At the PBE level, PdPtSi2 (Pmn21) shows a calculated band-gap energy of 0.00 eV.
At the LDA level, monoclinic Mo3 S5 Se3 W1 (Pm) shows a calculated band-gap energy of 0.68 eV.
At the LDA level, BiInSe3 (C2/m) shows a calculated band-gap energy of 0.38 eV. When BiInSe3 (alloy, R-3m) is measured, the band gap is 0.85 eV (film, optical).
According to HSE06, tetragonal Al1 Cu1 Te2 (I-42d) has a calculated band-gap energy of 2.12 eV. Experiment gives it a band gap of 2.06 eV (chalcopyrite, 300 K).
At the HSE06@PBE level, cubic NaTaO3 (Pm-3m) shows a calculated band-gap energy of 4.16 eV. Measurements on NaTaO3 (perovskite, Pnma) find a band gap of 4.0 eV (approximate).
According to PBE, the rhombohedral Al3 Cu1 (010) surface (R-3m) (5.6 Å thick) has a calculated band-gap energy of 0.00 eV.
According to PBE+D3(BJ), the orthorhombic Cu1 Sn4 (010) surface (Ccce) (6.0 Å thick) has a calculated band-gap energy of 0.00 eV.
According to rVV10, tetragonal Pb1 Se5 Sn4 (I4/mmm) has a calculated band-gap energy of 0.00 eV.